When InScS3 [R3c] is calculated with BLYP, the volume is 23.4 Å³/atom. We ran SCAN+rVV10 on In8PdNi3 [Pm-3m] and found that its volume is 19.6 Å³/atom. When Ni2Lu2Te [P-6m2] is calculated with DFT (r2SCAN), the volume is 21.0 Å³/atom. We ran hybrid DFT (HSE06) on PdSrF6 [Fm-3m] (+2% biaxial strain in the (001) plane) and found that its volume is 20.7 Å³/atom. We ran TM on Zn2SSe [P-4m2] (at 1.5 GPa) and found that its volume is 20.4 Å³/atom. When In5P4Sb [Imm2] is calculated with MACE-MPA-0 (machine-learned potential), the volume is 28.2 Å³/atom. We ran MS0 on Ni2IrNb3 [P4/mmm] and found that its volume is 14.5 Å³/atom. When ScRbO2 [P63/mmc] (-2% uniaxial strain along [1-100]) is calculated with DFT (r2SCAN), the volume is 14.4 Å³/atom. Experimentally, unstrained ScRbO2 (P63/mmc) has a volume of 14.63 Å³/atom (diffraction).